hexagonal MgMoN2 [P63/mmc, hexagonal], +0.8% axial strain in the [11-20] direction
functional: DFT (r2SCAN)
volume: 9.7 Å3/atom
measured: unstrained MgMoN2 (P63/mmc): volume 9.68 Å³/atom (298 K, diffraction)

Ga2AlNSb2 [I-4m2]
functional: DFT (LDA)
N(E) within ~0.2 eV of E_F: 0.347 states/eV per atom